Calculated properties

Formula & Symmetry & System & Method & Volume [Å³ per atom] & experiment \\
\hline
AuSbAs & No. 156 & - & SevenNet-l3i5 (machine-learned potential) & 23.0 & - \\
In4GaAs4Sb & No. 160 & - & r2SCAN & 28.7 & - \\
CdHg3Te4 & No. 160 & at 0.5 gigapascals & PET-MAD-S 1.6 (machine-learned potential) & 35.0 & - \\
ZnGa2SSe3 & No. 1 & - & MS-B86bl & 24.1 & - \\
zinc-blende boron phosphide & No. 216 & -2.4% [001] uniaxial strain & PET-OMAD-S (machine-learned potential) & 11.4 & unstrained BP (F-43m): volume 11.77 Å³/atom (diffraction) \\
Na2HgS2 & No. 139 & - & LDA & 24.1 & - \\
La2PSe & No. 123 & - & PET-OMat-S (machine-learned potential) & 28.0 & - \\
In2GaTe3 & No. 164 & -2% (0001) biaxial strain & r2SCAN & 28.0 & - \\